Computed values

## ZnCd3TeSe3 [R3m]
DFT-LDA results
formation enthalpy: -0.50 eV per atom

## HfSnGe2O8 [I-4]
MACE-MPA-0 (machine-learned potential) results
formation enthalpy: -2.23 eV per atom

## TiMoNi4 [C2/m]
r2SCAN meta-GGA results
remark: doubtful: it includes the strain energy of another functional's geometry
formation enthalpy: -0.22 eV per atom

## Bi4Se3S2Te [Cm]
DFT (PBE) results
remark: doubtful: it includes the strain energy of another functional's geometry
formation enthalpy: -0.30 eV per atom

## sulvanite-type copper tantalum sulfide
rev-vdW-DF2 results
remark: doubtful: it includes the strain energy of another functional's geometry
formation enthalpy: -0.74 eV per atom

## ScInN2 [R-3m]
r2SCAN meta-GGA results
formation enthalpy: -1.03 eV per atom

## C2As2Te [P-3m1], sheet, 1-layer-thick film
r2SCAN+D3(BJ) results
formation enthalpy: 0.88 eV per atom

## B6O (boron suboxide) [R-3m]
SCAN results
remark: doubtful: it includes the strain energy of another functional's geometry
formation enthalpy: -0.77 eV per atom

## InGaSc2Al4O12 [P-1]
DFT (PBE) results
formation enthalpy: -2.59 eV per atom

## 3C-gallium phosphide
PET-OMAD-S (machine-learned potential) results
formation enthalpy: -0.40 eV per atom
lab value: formation enthalpy -24.4 kcal/mol (sphalerite, 298 K, dissociation pressure)

## NbAsI [Cm]
DFT (PBE) results
formation enthalpy: -0.23 eV per atom

## AlGa3B4N4As4 [P-6m2]
MACE-MPA-0+D3(BJ) (machine-learned potential) results
formation enthalpy: 0.05 eV per atom

## NaLiNb2O6 [R3m]
DFT (PBEsol) results
formation enthalpy: -2.59 eV per atom

## Li2Si [R-3m]
DFT-LDA results
remark: doubtful: it includes the strain energy of another functional's geometry
formation enthalpy: -0.25 eV per atom

## Pb2SeSO6, sheet
r2SCAN meta-GGA results
formation enthalpy: -1.13 eV per atom

## PbHgSe2 [R3m]
r2SCAN+D3(BJ) results
formation enthalpy: -0.25 eV per atom

## In2PSb [R-3m]
SevenNet-l3i5 (machine-learned potential) results
formation enthalpy: -0.03 eV per atom

## SnPtSe4 [P2/m], sheet, 1-layer-thick film
r2SCAN+rVV10 results
formation enthalpy: -0.38 eV per atom

## Li3TlTe3 [Pm-3m]
DFT (PBE) results
formation enthalpy: -0.50 eV per atom

## ZrTiN2 [P-6m2]
DFT (PBEsol) results
formation enthalpy: -1.83 eV per atom

## Sn2S3Te [R-3m]
PET-OMAD-S+D3(BJ) (machine-learned potential) results
formation enthalpy: -0.44 eV per atom

## ZrWC2 [P-6m2]
r2SCAN meta-GGA results
formation enthalpy: -0.49 eV per atom

## LaScAl2O6 [Imm2]
MACE-MPA-0+D3(BJ) (machine-learned potential) results
formation enthalpy: -3.48 eV per atom

## TaWS2Se2 [Pm]
PBE+D3(BJ) results
formation enthalpy: -0.87 eV per atom

## MnFe6 [C2/m]
DFT (PBE) results
formation enthalpy: 0.03 eV per atom

## Sc3AlIn2N6 [Cm]
DFT (PBEsol) results
formation enthalpy: -1.12 eV per atom

## Hf3SnS4Se2Te2, sheet
DFT (PBE) results
formation enthalpy: -1.04 eV per atom

## Y2ScGaN4 [Cm]
DFT (PBE) results
formation enthalpy: -1.24 eV per atom

## Zr3CP [R3c]
optB88-vdW results
formation enthalpy: -0.88 eV per atom

## AsTaO4 [Pnna]
DFT (PBE) results
formation enthalpy: -2.11 eV per atom

## Cs2O (cesium oxide) [R-3m]
revPBE results
remark: doubtful: it includes the strain energy of another functional's geometry
formation enthalpy: -0.84 eV per atom
lab value: formation enthalpy -345.9 kJ/mol (298 K, thermochemical tables)

## Cd8Zn3HgS2Se10 [P1]
PET-OMat-S+D3(BJ) (machine-learned potential) results
formation enthalpy: -0.56 eV per atom